Calculations on cubic K2SiF6 [Fm-3m] (+0.8% uniaxial strain along [001]) with r²SCAN+D3(BJ) yield a m_e* of 0.57 mₑ. Calculations on cubic NNb (in the HfN lattice) with r2SCAN yield a bulk modulus K of 228 GPa. Experimentally, unstrained NNb (Fm-3m) has a bulk modulus of 348 GPa. With SevenNet-0 (machine-learned potential), we obtain for 51R-CSi (biaxial ε_∥ = -1%, (0001) plane) a strain energy E_s of 3.261 meV atom⁻¹ and an average of the two in-plane principal stresses (tension taken as positive) of -5.070 GPa. Calculations on FeO8P2V [P21/m] with PBE+U yield a maximum local spin moment of 4.330 Bohr magnetons.